At the rSCAN level, SnSc4C2Se [P-6m2, No. 187] shows a calculated electronic band gap of 0.00 eV. At the HSE level, Gd6GeTe3Se2 [C2/m, No. 12] (remark: not the ground state) shows a calculated electronic band gap of 0.00 eV. When Ba2WO5 (Pnma) is measured, the band gap is 3.9 eV (powder, UV-vis diffuse reflectance). According to HSE, Ba2WO5 [Pnma] has a calculated electronic band gap of 4.31 eV. According to optB86b-vdW, C14H6Br2O2 [P-1, No. 2] (external pressure of 4 GPa) has a calculated electronic band gap of 0.99 eV. According to PBEsol+D3(BJ), pyrite-type GeN2 [Pa-3] (+1% biaxial strain in the (001) plane) has a calculated electronic band gap of 2.32 eV. According to LC-ωPBE, COS (carbonyl sulphide) [R3m, No. 160] has a calculated electronic band gap of 11.73 eV. According to B1WC, SO2 [Aea2] (-2% uniaxial strain along [010]) has a calculated electronic band gap of 4.38 eV. According to r²SCAN, AlGa3PAs2Sb [P1] has a calculated electronic band gap of 1.03 eV. According to GGA-PBEsol, ZnGeO3 [R-3c] (on the lattice of ZnSnO3) (remark: doubtful: the gap is so narrow that the bands may be crossed or inverted) has a calculated electronic band gap of 0.05 eV. According to HSE, TaSr6O8 [Fm-3m, No. 225] (-2% biaxial strain parallel to (001)) has a calculated electronic band gap of 0.00 eV. According to DFT-LDA, ordered Sn0.75Ge0.25O2 [Immm, No. 71] (ε_biax = -2.4% in the (001) plane, all other strains zero) has a calculated electronic band gap of 1.42 eV. According to r²SCAN, Ni4Pt4Mn3 [Immm, No. 71] (-2.25% biaxial strain parallel to (001)) (remark: not the ground state) has a calculated electronic band gap of 0.00 eV. At the DD-r2SCANH level, Zr4Se2TeS5 [Cm] shows a calculated electronic band gap of 1.03 eV. At the HSE level, Pb6SnSTe6 [R3m] shows a calculated electronic band gap of 0.87 eV. According to DD-r2SCANH, NS (nitrogen monosulfide) [P2_1/c, No. 14] has a calculated electronic band gap of 4.24 eV. According to MVS, ordered HgTe0.5S0.5 [P1, No. 1] (uniaxially strained by +3.6% along [100]) has a calculated electronic band gap of 1.54 eV. According to HSE, K2CaPbBr6 [Fm-3m] has a calculated electronic band gap of 4.63 eV. According to HSE, NbCs3O4 [I-42m, No. 121] has a calculated electronic band gap of 4.56 eV. At the HSE level, NiSc2Mg [P4/mmm, No. 123] shows a calculated electronic band gap of 0.00 eV. According to r²SCAN, GaPt2Cr [P4/mmm, No. 123] has a calculated electronic band gap of 0.00 eV. At the TPSS level, In7GaSe4S4 [P3m1] (+3% biaxial strain in the (0001) plane) shows a calculated electronic band gap of 0.36 eV. At the HSE level, In2Au3Pd3 [Pmmm, No. 47] (uniaxially strained by -1.5% along [001]) shows a calculated electronic band gap of 0.00 eV. According to HSE, KAgC2N2 [R-3m] (-3% uniaxial strain along [1-100]) has a calculated electronic band gap of 4.57 eV. According to DFT-LDA, Ba2Mg2Sb3 [C2/m] (+0.5% uniaxial strain along [001]) has a calculated electronic band gap of 0.24 eV. According to r²SCAN, Sn2CuTe3 [Immm, No. 71] (uniaxially strained by +2.4% along [100]) has a calculated electronic band gap of 0.00 eV. Experimentally, unstrained PbSnO3 (Fd-3m) has a band gap of 2.8 eV (powder, UV-vis diffuse reflectance). At the HSE level, PbSnO3 [I4/mcm] (+1.5% biaxial strain in the (001) plane) shows a calculated electronic band gap of 2.85 eV. At the DFT-LDA level, FeRuCe [Imma, No. 74] shows a calculated electronic band gap of 0.00 eV. When NaBiS2 (alloy, Fm-3m) is measured, the band gap is 1.4 eV (nanostructure, optical absorption). According to PBEsol+D3(BJ), NaBiS2 (sodium bismuth disulfide) [Cmmm, No. 65] has a calculated electronic band gap of 0.94 eV. At the DSH level, CH3N3O2Se [P-1, No. 2] (in the CH3N3O2S lattice) shows a calculated electronic band gap of 6.99 eV. At the HSE level, CaZrN2 [I-42d] shows a calculated electronic band gap of 3.58 eV. At the HSE level, Ca4N2Se [Cmcm, No. 63] (external pressure of 10 GPa) shows a calculated electronic band gap of 1.87 eV. At the LAK level, HgCd5S3Te3 [Cm, No. 8] shows a calculated electronic band gap of 0.83 eV.